Computed values

Crystal & Symmetry & System & expt. & Functional & Result \\
\hline
SrC$_{2}$N$_{2}$S$_{2}$ & #15 & biaxial ε$_{∥}$ = -1%, (001) plane & unstrained SrC2N2S2 (C2/c): volume = 19.12 Å³/atom (diffraction) & PBEsol & cell volume per atom 18.3 Å³ per atom \\
SiGe & #156 & biaxial ε$_{∥}$ = +1.2%, (0001) plane & - & Tersoff (force field) & cell volume per atom 21.7 Å³ per atom \\
AgCd$_{2}$FeTe$_{4}$ & #8 & biaxial ε$_{∥}$ = +3%, (001) plane & - & SevenNet-l3i5 (machine-learned potential) & cell volume per atom 34.5 Å³ per atom \\
HfSnS$_{4}$ & #115 & - & - & MACE-MPA-0 (machine-learned potential) & second-order elastic constant C$_{11}$ 59.26 GPa; second-order elastic constant C$_{12}$ 114.4 GPa; second-order elastic constant C$_{13}$ 29.23 GPa; second-order elastic constant C$_{33}$ 43.91 GPa; second-order elastic constant C$_{44}$ -34.99 GPa \\
BeSc$_{2}$P$_{2}$S & #187 & - & - & rSCAN & directionally averaged hole effective mass (harmonic mean) 0.427 m0 \\
Ge$_{2}$SbScSe$_{5}$ & #156 & - & - & PBE0 & computed minimum direct band gap 1.566 eV \\
SnSi$_{11}$ & #21 & fixed GeSi$_{11}$ cell & - & GFN1-xTB (tight binding) & N(E) within ~0.4 eV of E$_{F}$ 0.508 states/eV per atom \\
CoZnSiO4 & Imma & +2% biaxial strain in the (100) plane, other dimensions held & - & PBEsol & magnetic moment per atom 0.00 μB per atom \\
InAlN$_{2}$ & #156 & - & Al0.5In0.5N (alloy, wurtzite, P63mc): optical gap = 2.56 eV (film, sputtered on sapphire, degenerate n-type 10^20-10^21 cm-3, Burstein-Moss shifted) & LDA & computed E$_{gap}$ 0.65 eV \\
In$_{3}$AlO$_{6}$ & #146 & biaxial ε$_{∥}$ = +1.5%, (11$\bar{2}$0) plane & - & r²SCAN & cell volume per atom 11.8 Å³ per atom \\
ZnTe & #181 & - & - & LDA & frequency of the lowest Γ-point optical mode (negative values denote imaginary frequencies) 43.63 cm^-1 \\
K2Pb2Se5 & C2/c & - & - & LDA & formation energy per atom -0.62 eV/atom \\
TeO$_{2}$ & - & free-standing 2D crystal & - & PBEsol+SOC & ionisation energy 6.12 eV \\
Sc$_{2}$Ge$_{2}$Te$_{5}$ & #164 & biaxially strained by +3% in the (0001) plane, cell otherwise fixed & - & rev-vdW-DF2 & mean nearest-neighbour distance 2.954 Å; shortest Te–neighbor distance in the first coordination shell 2.871 Å; maximum first-shell bond length around tellurium 3.112 Å \\
SnTiO$_{2}$Se & #25 & - & - & PBEsol & unit-cell edge length a 3.678 Å; b lattice parameter 5.081 Å; unit cell dimension c 4.592 Å; crystal density 5.370 g cm⁻³; mean nearest-neighbour distance 2.125 Å; shortest Se–neighbor distance in the first coordination shell 2.576 Å \\
Mg$_{3}$Ag$_{2}$Se$_{4}$ & #215 & - & - & PBE+D3(BJ) & CBM effective mass 0.10 m0 \\